DFT results

When Bi substituting for Te in 1T-TiTe2 [P-3m1] (under -1.6% of biaxial strain in the (0001) plane, 12.5% Bi) is calculated with rev-vdW-DF2, the lattice parameter along the a axis is 3.693 Å, the unit-cell parameter c is 6.614 Å, the avg. dopant–NN distance (3 neighbors) is 2.915 Å and the relative change in volume per atom is 0.345 %. We ran DFT (PBEsol) on PtNiGe [Pmmn] and found that its lattice parameter along the a axis is 2.796 Å, its cell parameter along the b axis is 3.679 Å and its unit-cell parameter c is 7.971 Å. When TaHfC₂ [No. 123] is calculated with r2SCAN meta-GGA, the lattice parameter along the a axis is 3.215 Å and the unit-cell parameter c is 4.534 Å. We ran r2SCAN meta-GGA on GaInTe₂ [No. 166] and found that its lattice parameter along the a axis is 4.274 Å and its unit-cell parameter c is 21.06 Å. We ran DFT (PBE) on an In-for-Si substitution (In_Si) (next to 4 Co, 2 Pt and 2 Si) in PtCoSi₂ [No. 26] (12.5% In) and found that its lattice parameter along the a axis is 3.396 Å, its cell parameter along the b axis is 6.078 Å, its unit-cell parameter c is 5.432 Å, its avg. dopant–NN distance (8 neighbors) is 2.674 Å and its relative change in volume per atom is 4.059 %. We ran DFT (PBE) on an O-for-N substitution (O_N) in InSc₃N [No. 123] (under -0.5% of biaxial strain in the (001) plane, 25% O) and found that its lattice parameter along the a axis is 4.448 Å, its unit-cell parameter c is 4.482 Å, its avg. dopant–NN distance (6 neighbors) is 2.254 Å and its relative change in volume per atom is -0.105 %. We ran r2SCAN meta-GGA on a vanadium-for-Si substitution (next to 3 N and 1 O) in BaSi₆N₈O [No. 8] (1 in 12) and found that its lattice parameter along the a axis is 10.93 Å, its cell parameter along the b axis is 8.193 Å, its unit-cell parameter c is 4.881 Å, its avg. dopant–NN distance (4 neighbors) is 1.819 Å and its relative change in volume per atom is 2.230 %. We ran DFT (PBEsol) on an Al-for-Si substitution (Al_Si) in HfSiC₂ [No. 186] (under +0.8% of biaxial strain in the (0001) plane (on the ordered crystal's own axes), 1 in 8) and found that its lattice parameter along the a axis is 3.369 Å, its unit-cell parameter c is 10.68 Å, its avg. dopant–NN distance (4 neighbors) is 2.065 Å and its relative change in volume per atom is 0.281 %. When a Bi-for-Sn substitution (Bi_Sn) in SnSi₂ [No. 22] (under +1.6% of biaxial strain in the (110) plane, 10% Bi) is calculated with DFT (PBEsol), the lattice parameter along the a axis is 5.724 Å, the cell parameter along the b axis is 5.892 Å, the unit-cell parameter c is 17.71 Å, the avg. dopant–NN distance (4 neighbors) is 2.691 Å and the relative change in volume per atom is 0.098 %. We ran DFT (PBEsol) on a two-dimensional crystal of WMoS₄ and found that its lattice parameter along the a axis is 3.144 Å, its cell parameter along the b axis is 5.446 Å and its thickness excluding van der Waals radii is 3.124 Å. When a Nb-for-W substitution (Nb_W) (site 3 of 3) in MoW₃O₁₂ [No. 99] (1 in 6) is calculated with DFT (PBEsol), the lattice parameter along the a axis is 5.343 Å, the unit-cell parameter c is 7.884 Å, the avg. dopant–NN distance (5 neighbors) is 1.920 Å and the relative change in volume per atom is 0.931 %. When ZnCd₂SeSTe [No. 25] is calculated with DFT (PBE), the lattice parameter along the a axis is 4.288 Å, the cell parameter along the b axis is 4.337 Å and the unit-cell parameter c is 18.34 Å. When MoTiBa₃O₈ [No. 160] is calculated with DFT (PBEsol), the lattice parameter along the a axis is 5.900 Å, the unit-cell parameter c is 21.33 Å, the theoretical density is 5.296 g/cm³ and the average nearest-neighbor distance ⟨d_NN⟩ is 1.974 Å. We ran DFT (PBEsol) on a Nb-for-Ti substitution (Nb_Ti) (site 2 of 2) in Ti₃HfO₈ [No. 71] (1 in 9) and found that its lattice parameter along the a axis is 6.050 Å, its cell parameter along the b axis is 6.590 Å, its unit-cell parameter c is 6.607 Å, its avg. dopant–NN distance (6 neighbors) is 1.987 Å and its relative change in volume per atom is 1.182 %. We ran DFT (PBE) on niobium arsenide [No. 109] and found that its lattice parameter along the a axis is 3.473 Å and its unit-cell parameter c is 11.75 Å. In the lab, it shows a = 3.454, c = 11.684 Å (tetragonal, powder, 300 K, synchrotron XRD). When In₂PAs [No. 8] is calculated with DFT (PBE), the lattice parameter along the a axis is 22.31 Å, the cell parameter along the b axis is 4.294 Å, the unit-cell parameter c is 7.442 Å and the conventional unit-cell parameter β is 109.5 degrees.